Computed values

Within r2SCAN, Ni$_{3}$In (space group Pmmn) is found to have a volume of 12.7 Å³ per atom.

CdAl$_{3}$(BO$_{3}$)$_{4}$ (space group R32) was studied in r2SCAN, where its volume equals 9.0 Å³ per atom.

Within r2SCAN+rVV10, InZrSe$_{2}$ (space group C2/m) is found to have a volume of 26.0 Å³ per atom.

Experimentally, NpSi (Pnma) has a volume of 21.18 Å³/atom (diffraction). Within r2SCAN, NpSi (space group Pnma) is found to have a volume of 22.6 Å³ per atom.

Within r2SCAN, La$_{3}$Pt$_{7}$Si$_{4}$ (space group C2/m) is found to have a volume of 18.5 Å³ per atom.

Within r2SCAN, Ca$_{3}$LaIr$_{2}$ (space group C2/m) is found to have a volume of 26.4 Å³ per atom.

Within r2SCAN+U+rVV10, CoTcCl$_{6}$ (space group C2/m) is found to have a volume of 24.1 Å³ per atom.

Within r2SCAN, Y$_{3}$Ag$_{4}$Ga$_{2}$ (space group C2/m) is found to have a volume of 21.5 Å³ per atom.

KPbAlCl6 (space group P312) was studied in r2SCAN+rVV10, where its volume equals 28.9 Å³ per atom.

In6Ga3Br14 (space group P3) was studied in r2SCAN+rVV10, where its volume equals 32.6 Å³ per atom.

C$_{12}$H$_{12}$NaO$_{12}$Yb (space group C222$_{1}$) was studied in r2SCAN+rVV10, where its volume equals 9.9 Å³ per atom.

Sc$_{12}$Ni$_{6}$Pd (space group Im$\bar{3}$) was studied in r2SCAN, where its volume equals 18.7 Å³ per atom.